Calculated properties

At the HSE06 level, Li<sub>3</sub>ClI<sub>2</sub> (Imm2, #44) (biaxially strained by +1.5% in the (001) plane, cell otherwise fixed) shows a calculated electronic band gap of 5.15 eV. At the HSE06 level, ZnNiNa<sub>2</sub>O<sub>4</sub> (P2/m, #10) (uniaxial strain ε = -2.4% along [100]) (remark: doubtful) shows a calculated electronic band gap of 1.22 eV. According to HSE06, hexagonal ZrO (P-62m) (+5.4% shear strain between [0001] and [1-100]) has a calculated electronic band gap of 0.00 eV. According to r2SCAN+rVV10, InPt<sub>6</sub>Si (P4/mmm, #123) has a calculated electronic band gap of 0.00 eV. According to r2SCAN+rVV10, Cd<sub>2</sub>Rh (P4/mmm, #123) has a calculated electronic band gap of 0.00 eV. According to optB86b-vdW+SOC, Pt<sub>4</sub>RhFe (Amm2, #38) has a calculated electronic band gap of 0.00 eV. According to r²SCAN, Hf2RhAu3 (P4mm) (+1% uniaxial strain along [110], other dimensions held) has a calculated electronic band gap of 0.00 eV. At the HLE17 level, TiSi<sub>2</sub>C<sub>3</sub> (P3m1, #156) (biaxially strained by +1% in the (10-10) plane, cell otherwise fixed) shows a calculated electronic band gap of 1.29 eV. At the DD-RSH-CAM level, ordered Sc<sub>0.25</sub>Ga<sub>0.25</sub>Al<sub>0.5</sub>N (Pm, #6) (biaxially strained by -1.5% in the (100) plane) shows a calculated electronic band gap of 4.96 eV. According to optB88-vdW, AgCuSrGeS<sub>3</sub>Se (P1, #1) has a calculated electronic band gap of 0.66 eV. At the r²SCAN level, ordered GaP<sub>0.25</sub>As<sub>0.25</sub>Sb<sub>0.5</sub> (Pmm2, #25) shows a calculated electronic band gap of 0.57 eV. As measured, LiCuS (phase not stated) has an optical gap of 2.5 eV (assuming forbidden direct transition, sputtered film, optical transmission and reflection). At the SG4 level, LiCuS (F-43m) shows a calculated electronic band gap of 0.94 eV. According to LDA, CdCu<sub>2</sub>GeSSe<sub>3</sub> (Cm, #8) (under 1 GPa) (remark: doubtful: the gap is so narrow that the bands may be crossed or inverted) has a calculated electronic band gap of 0.03 eV. According to optB86b-vdW, rubidium carbodiimide (C2/m, #12) has a calculated electronic band gap of 3.06 eV. At the HSE06 level, VMoF6 (R-3) shows a calculated electronic band gap of 2.50 eV. According to vdW-DF3-opt2, ordered Cs<sub>0.5</sub>Rb<sub>0.5</sub>VN<sub>2</sub> (F-43m, #216) has a calculated electronic band gap of 0.60 eV. According to HSE12s, V3Cr2W7 (Immm) has a calculated electronic band gap of 0.00 eV. At the HSE06 level, CdAg<sub>2</sub>GeSeTe<sub>3</sub> (Cm, #8) (uniaxial strain ε = +1% along [100]) shows a calculated electronic band gap of 0.59 eV. At the PBEsol+DMFT level, CuRh<sub>3</sub>Y<sub>2</sub> (R-3m, #166) shows a calculated electronic band gap of 0.00 eV. According to DD-RSH-CAM, MgCd5S4Se2 (Cm) has a calculated electronic band gap of 2.76 eV. According to HSE06, Sc<sub>2</sub>YLa<sub>3</sub>Se<sub>3</sub>S<sub>3</sub> (Cm, #8) has a calculated electronic band gap of 0.00 eV. At the r²SCAN level, ordered TiPdGe<sub>0.5</sub>Si<sub>0.5</sub> (R3m, #160) (biaxially strained by +2.4% in the (0001) plane) shows a calculated electronic band gap of 0.59 eV. At the mTASK level, TiAuAl (F-43m) shows a calculated electronic band gap of 1.06 eV. At the HISS+SOC level, La<sub>2</sub>SSeH<sub>2</sub> (P-3m1, #164) (using the Y<sub>2</sub>SSeH<sub>2</sub> cell parameters) shows a calculated electronic band gap of 3.33 eV. At the GLLB-SC level, ordered Mg<sub>0.5</sub>Cd<sub>0.5</sub>Se (R3m, #160) (uniaxial strain ε = -1.2% along [0001]) shows a calculated electronic band gap of 2.63 eV. At the rVV10 level, ordered HfTe<sub>0.5</sub>Se<sub>0.5</sub>S<sub>4</sub> (P-1, #2) shows a calculated electronic band gap of 0.48 eV. According to HSE06, ZnRh<sub>3</sub>Ca<sub>2</sub> (R-3m, #166) has a calculated electronic band gap of 0.00 eV. At the DSH+SOC level, ordered AlSi<sub>0.25</sub>Ge<sub>0.75</sub>P (Cm, #8) shows a calculated electronic band gap of 1.32 eV. At the evGW@r2SCAN level, ordered AlP<sub>0.25</sub>As<sub>0.75</sub> (Pmm2, #25) (uniaxial strain ε = -4.5% along [001]) shows a calculated electronic band gap of 1.88 eV. At the HSE06 level, strontium peroxide (C2/c, #15) shows a calculated electronic band gap of 5.01 eV. According to rVV10, ordered Ag<sub>2</sub>Te<sub>0.5</sub>Se<sub>0.5</sub> (P4mm, #99) has a calculated electronic band gap of 0.51 eV. When unstrained BaSi2 (Pnma) is measured, the band gap is 1.24 eV (diffuse reflectance). At the evGW@r2SCAN level, orthorhombic barium disilicide (biaxially strained by +1.6% in the (010) plane) shows a calculated electronic band gap of 1.62 eV.